{"compound": "cubic Al₄Sb₃N", "space_group": "P-43m", "method": "rev-vdW-DF2", "calculated bandgap energy [eV]": 0.00}
{"compound": "AlCu", "system": "(110) slab, about 10 Å thick, with Sn for the outermost Al", "method": "PBEsol", "calculated bandgap energy [eV]": 0.00}
{"compound": "hcp La", "space_group": "P63/mmc", "system": "(10-10) surface, 6.3 Å film", "method": "PBEsol", "calculated bandgap energy [eV]": 0.00, "experiment": "bulk La (fcc, Fm-3m): band gap 0 eV (a metal, no gap)"}
{"compound": "rhombohedral BiSbTe₃", "space_group": "R3m", "method": "vdW-DF", "calculated bandgap energy [eV]": 0.19}
{"compound": "tetragonal CuLaOSe", "space_group": "P4/nmm", "method": "r2SCAN+D4", "calculated bandgap energy [eV]": 1.87, "experiment": "band gap 2.8 eV (powder, diffuse reflectance absorption edge)"}
{"compound": "trigonal Co₂Fe(11-20)", "space_group": "P-3m1", "system": "6.2 Å film", "method": "PBEsol", "calculated bandgap energy [eV]": 0.00}
{"compound": "monoclinic ordered Sn₀.₅Ge₀.₅Se₀.₇₅Te₀.₂₅", "space_group": "Pm", "method": "GW (G0W0 from PBE)", "calculated bandgap energy [eV]": 0.81}
{"compound": "Zn₂MgTe₃", "system": "(100) slab, about 11 Å thick ({110} on the underlying cubic axes), with O for the outermost Te", "method": "r2SCAN+D3(BJ)", "remark": "doubtful: the gap is so narrow that the bands may be crossed or inverted", "calculated bandgap energy [eV]": 0.11}
{"compound": "rhombohedral B₂NP(11-20)", "space_group": "R3m", "system": "5.8 Å film", "method": "PBEsol", "calculated bandgap energy [eV]": 1.09}
{"compound": "rhombohedral ordered GaTe₀.₅Se₀.₅", "space_group": "R3m", "method": "PBE+D3(BJ)", "calculated bandgap energy [eV]": 0.29, "experiment": "GaTe0.5Se0.5 (alloy, monoclinic, C2/m): band gap 1.8 eV (nanostructure, photoluminescence)"}
{"compound": "CaCdGeP2", "space_group": "P63mc", "method": "PBE0+D3(BJ)-ATM", "calculated bandgap energy [eV]": 1.19}
{"compound": "GeCrTe3", "space_group": "R-3", "system": "sheet, 2 layers", "method": "HSEsol", "calculated bandgap energy [eV]": 0.93, "experiment": "bulk GeCrTe3 (R-3): band gap 0.6 eV (indirect, approximate)"}